Simulation summary

formula  symmetry  method  result  experiment
ceria (cerium dioxide)  Fm-3m  DFT (r2SCAN)  lattice constant a 5.441 Å  a = 5.422 Å (powder X-ray diffraction)
SrNa₂GeS₄  R3c  AM05  volume 23.5 Å³ per atom  volume 23.15 Å³/atom (296 K, diffraction)